AM05 predicts that L21 FeRu2Sn has an elastic constant C12 of 173.4 GPa, an elastic constant C44 of 116.5 GPa, a largest spin moment on one atom of 3.135 μB, a Poisson's ratio (Hill average) of 0.310, a longitudinal speed of sound in a polycrystal of 5.720 km/s and a transverse speed of sound in a polycrystal of 3.000 km/s. Experimentally, it has an ordered moment of 3.16 μB (for Fe, at 15 K, by neutron diffraction, on a powder).
AM05 predicts that Ag2Cu3 in R-3m (remark: doubtful: it includes the strain energy of another functional's geometry) has an energy of formation of 0.1 eV per atom.
hybrid DFT (HSE06) predicts that GeO6Si2 in C222 has a theoretical smallest direct gap of 6.234 eV.
WC gives B2 RuZr a volume of 17 Å³ per atom. When it is measured, the volume is 17.16 Å³/atom (diffraction).
DFT (PBE) gives B4CoFe2Ni in Pm a density of states within about 0.2 eV of the Fermi level of 0.465 states/eV per atom, a spin polarisation near the Fermi level of -57.02 % and a largest spin moment on one atom of 0.898 μB.
DFT (PBE) predicts that Al2HfN4W in P3m1 has a density of states within about 0.4 eV of the Fermi level of 0.247 states/eV per atom.
HSE06@PBE predicts that Mg2Hg2S3Se in P3m1 has a theoretical band gap of 1.0 eV.
DFT (PBEsol) predicts that elpasolite caesium lithium yttrium chloride has a theoretical band gap of 4.8 eV. Measurements on it find a band gap of 7.5 eV (estimate from optical spectroscopy).
DFT (PBE) predicts that HgS (mercury(II) sulfide) in Cmc2_1 has a density of 7.146 g/cm³, a mean distance to the nearest neighbour of 2.595 Å, a lattice constant a of 4.245 Å, a lattice constant b of 7.352 Å, a lattice constant c of 6.928 Å and a mean distance from the Hg site to its 4 nearest neighbours of 2.599 Å. When HgS (phase not stated) is measured, the density is 7.73 g/cm³.
DFT (PBE) predicts that NbPtS2Se2 in P2/m (fixed VPtS2Se2 cell) has a density of states within about 0.2 eV of the Fermi level of 0.651 states/eV per atom.
revTPSS predicts that ordered Sn0.5Ge0.4Si0.1 in Cm has an energy of formation of 0.1 eV per atom.
GFN1-xTB (tight binding) predicts that fcc copper (at p = 8 GPa) has a volume of 13 Å³ per atom. In the lab, Cu (Fm-3m) at ambient pressure shows a volume of 11.81 Å³/atom (diffraction).
DFT-LDA predicts that HfZrC2 in R-3m (remark: doubtful: it includes the strain energy of another functional's geometry) has an energy of formation of -1.0 eV per atom.
GLLB-SC predicts that ordered Si1.25Ge1.75N4 in P1 (remark: doubtful) has a hole mass (harmonic mean over directions) of 1.611 m_e.
WC gives BaSnTi2O6 in Amm2 a bulk modulus of 94 GPa.
PET-OMAD-S (machine-learned potential) gives Ag2CuMg3Y3 in Amm2 a bulk modulus of 54 GPa.
DFT (PBEsol) predicts that AlCuO6Ti2 in R3 (-1.2% biaxial strain parallel to (0001)) (remark: without LO-TO splitting) has a top optical phonon of 724 cm⁻¹.
rev-vdW-DF2 gives Ge2Ni11Se4 in P4mm (+1.2% biaxial strain parallel to (001)) a volume of 14 Å³ per atom.
DFT (PBE) predicts that RhCo4Ni2 in R3m (+3% biaxial strain in the (0001) plane) has a volume of 12 Å³ per atom.
PET-MAD-S 1.6 (machine-learned potential) predicts that AsCu3S3 in R3c has a volume of 18 Å³ per atom.
DFT (PBE) gives SnSi3C2Ge2 in Cm (-2% uniaxial strain along [100]) a lattice constant a of 11.77 Å, a lattice constant b of 3.631 Å, a lattice constant c of 6.392 Å, a density of 4.578 g/cm³, a mean distance to the nearest neighbour of 2.076 Å and a shortest distance from Si to its first shell of neighbours of 1.877 Å.
r2SCAN+D3(BJ) gives C7Si5 in Cm (-0.5% biaxial strain parallel to (010)) a theoretical band gap of 0.0 eV.
DFT (r2SCAN) gives CoNi2Si6 in Immm (at p = 2.5 GPa) a lattice constant a of 3.758 Å, a lattice constant b of 5.323 Å, a lattice constant c of 11.26 Å, a density of 5.083 g/cm³, a mean distance to the nearest neighbour of 2.290 Å and a shortest distance from Ni to its first shell of neighbours of 2.306 Å.
DFT (PBEsol) gives BiF6NaRb2 in P4/mmm (fixed Cs2NaBiF6 cell) a mean distance to the nearest neighbour of 2.373 Å and a mean distance from the Rb site to its 17 nearest neighbours of 3.415 Å.